- ZrLiRbF6 (#149): HSE06 formation energy from the elements -3.56 eV atom⁻¹
- PdPtHfAl (#216): SevenNet-l3i5 (machine-learned potential) formation energy from the elements -0.98 eV atom⁻¹
- Ti2FeIr2CuGa2 (P-4m2): HSE06 formation energy from the elements -0.61 eV atom⁻¹
- AlGa4N2P3 (#160): r2SCAN formation energy from the elements -0.38 eV atom⁻¹
- YZr3Al8 (R3m): r²SCAN+SOC formation energy from the elements -0.59 eV atom⁻¹
- WBaS4 (#141): r2SCAN formation energy from the elements -1.28 eV atom⁻¹
- Al3Rh4Ti (#123): PBEsol formation energy from the elements -1.04 eV atom⁻¹
- Al2CaAs2 (#166): r2SCAN formation energy from the elements -0.83 eV atom⁻¹
- InLu2YMg2 (#156): r²SCAN+D3(BJ)-ATM formation energy from the elements -0.28 eV atom⁻¹
- Bi2Se3 (#164): LDA formation energy from the elements -0.35 eV atom⁻¹; vs observed: Bi2Se3 (R-3m): formation enthalpy -139.6 kJ/mol (powder, 298 K, EMF of concentration cells)
- hexagonal ZrP (P63/mmc): LDA formation energy from the elements -1.51 eV atom⁻¹
- KNaLiAlH6 (F-43m): RPA@r²SCAN formation energy from the elements -0.34 eV atom⁻¹
- hexagonal ZrO (#189): LDA formation energy from the elements -3.11 eV atom⁻¹
- SnZrRaBaO6 (#216): HSE06 formation energy from the elements -2.81 eV atom⁻¹
- Li2KAs (#166): PBEsol formation energy from the elements -0.58 eV atom⁻¹
- PtHf2Se3Te3 (#8): r²SCAN+D3(BJ)-ATM+SOC (remark: doubtful: it includes the strain energy of another functional's geometry) formation energy from the elements -0.95 eV atom⁻¹
- ordered InTe0.5Se0.5 (#99): r2SCAN formation energy from the elements -0.45 eV atom⁻¹
- VZrGe (#139): r²SCAN+SOC formation energy from the elements -0.75 eV atom⁻¹
- SnZnSeO6 (#149): PBEsol+D3 formation energy from the elements -0.99 eV atom⁻¹
- scheelite-type WBaO4, I41/a before relaxation: PBEsol formation energy from the elements -2.70 eV atom⁻¹; vs observed: formation enthalpy -1703 kJ/mol (298 K)
- Bi3Ga3Cd3SeS2 (#8): LDA formation energy from the elements -0.29 eV atom⁻¹
- Na3Mg2BiO6 (C2/m): LDA formation energy from the elements -1.97 eV atom⁻¹
- GaAlAsSb (Pmm2): r2SCAN formation energy from the elements -0.36 eV atom⁻¹
- TlIrTe2 (P-3m1): SevenNet-0 (machine-learned potential) formation energy from the elements -0.27 eV atom⁻¹
- SnSi4C (#44): r2SCAN formation energy from the elements 0.36 eV atom⁻¹
- SnZr5 (#65): SOGGA11 formation energy from the elements -0.30 eV atom⁻¹
- K2H2S (#15): MACE-MPA-0 (machine-learned potential) formation energy from the elements -0.68 eV atom⁻¹
- Al6Ni2PtCoRu2 (#107): r2SCAN formation energy from the elements -0.77 eV atom⁻¹
- V4W2C5Si (#156): optB88-vdW (remark: doubtful: it includes the strain energy of another functional's geometry) formation energy from the elements -0.21 eV atom⁻¹
- Ti3HfCN3 (#221): PBEsol formation energy from the elements -1.68 eV atom⁻¹
- AlScCs2Te4 (#5): r2SCAN formation energy from the elements -1.23 eV atom⁻¹
- In2AlZn3Y3La3 (#44): r2SCAN formation energy from the elements -0.45 eV atom⁻¹